MgScPt (No. 11) was studied in HISS+SOC, where its calculated band gap equals 0.0 eV.

Within GW (G₀W₀@HSE06), Ga2Al2PAs3 (No. 38) (in the Ga2Al2PSb3 lattice) is found to have a calculated band gap of 1.0 eV.

Bi2OS2 (No. 129) (+3% (001) biaxial strain) was studied in HSE06+D3, where its calculated band gap equals 1.3 eV. Experiment gives Bi2OS2 (P4/nmm) an optical gap of 0.99 eV (from a Tauc plot that assumes a direct transition, at an unstated temperature, by diffuse reflectance, on a powder).

Within HSE06+D3(BJ), SbAsSe3 (No. 12) is found to have a calculated band gap of 0.8 eV.

WSn (I4/mmm) was studied in DFT-HSE06, where its calculated band gap equals 0.0 eV.

Within HSE12s, AlVO4 (No. 216) (at a pressure of 4.5 GPa) is found to have a calculated band gap of 5.5 eV.

Within AM05, Hg4SnS4Te (R3m) is found to have a calculated band gap of 0.0 eV.

Within HSEsol, MgSrNF (R3m) is found to have a calculated band gap of 2.3 eV.